{"formula": "YCu6O8Cl", "sg": "Fm-3m", "xc": "DFT (r2SCAN)", "lattice constant a [Å]": 9.171, "experiment": "a = 9.256 Å (298 K, neutron powder diffraction)"}
{"formula": "MgTiAuAg", "sg": "F-43m", "case": "Cu_{Ag} defect, 1 in 8", "xc": "DFT (r2SCAN)", "substitution energy [eV]": -0.07}
{"formula": "CaLa2Zn", "sg": "Immm", "xc": "HISS", "density of states within about 0.4 eV of the Fermi level [states/eV per atom]": 0.738}
{"formula": "NbRh2Zn", "sg": "I4/mmm", "xc": "MVS", "theoretical band gap [eV]": 0.00}
{"formula": "Sr3V2O8", "sg": "C2", "xc": "PET-OMat-S (machine-learned potential)", "lowest optical phonon at the zone centre (negative if imaginary) [cm⁻¹]": -74.09}
{"formula": "A15 Ti3Ir", "xc": "DFT (r2SCAN)", "lattice constant a [Å]": 4.996, "experiment": "a = 5.008 Å (polycrystal, 295 K, powder XRD)"}
{"formula": "Ti5RuAlC3", "sg": "R3m", "case": "Si_{C} defect (site 3 of 3), 1 in 12", "xc": "DFT-PBEsol", "density of states within about 0.4 eV of the Fermi level [states/eV per atom]": 0.486}
{"formula": "Hf2TaMoGe2", "sg": "Pmc21", "xc": "BEEF-vdW", "density of states within about 0.4 eV of the Fermi level [states/eV per atom]": 0.302, "energy of mixing from HfMoGe and HfTaGe in the Pnma structure [meV/atom]": -42.67}
{"formula": "Hf2Au3", "sg": "P4/nmm", "case": "(100) surface plane, 5.3 Å film", "xc": "DFT (r2SCAN)", "surface energy [J/m²]": 2.02}
{"formula": "AcHO2", "sg": "P21", "case": "(100) surface plane, 17.0 Å film", "xc": "HISS", "ionization potential [eV]": 5.79}
{"formula": "YFeF6", "sg": "C2/m", "xc": "DFT (LDA)", "net magnetic moment [μB per atom]": 0.62}
{"formula": "Mo5Ir4Ni", "sg": "P4/mmm", "case": "(110) surface plane, 7.7 Å film", "xc": "hybrid DFT (HSE06)", "theoretical band gap [eV]": 0.00}